We ran revPBE on HfAu3 [Pmmn] and found that its heat of formation is -0.5 eV/atom.

When Ba6Ge25 [P4132] is calculated with revPBE, the volume per atom is 27 Å3/atom.

Experimentally, ZnCr2Se4 (Fd-3m) has an ordered moment of 3 μB (for Cr, 4.2 K). We ran AM05 on spinel ZnCr2Se4 and found that its spin contribution to the Cr magnetic moment is 2.78 μ_B.

Experiment gives BaHgSe2 (Pmc21) a band gap of 1.56 eV (optical diffuse reflectance spectroscopy). We ran BLYP on BaHgSe2 [Pmc21] and found that its computed VBM–CBM gap is 0.9 eV.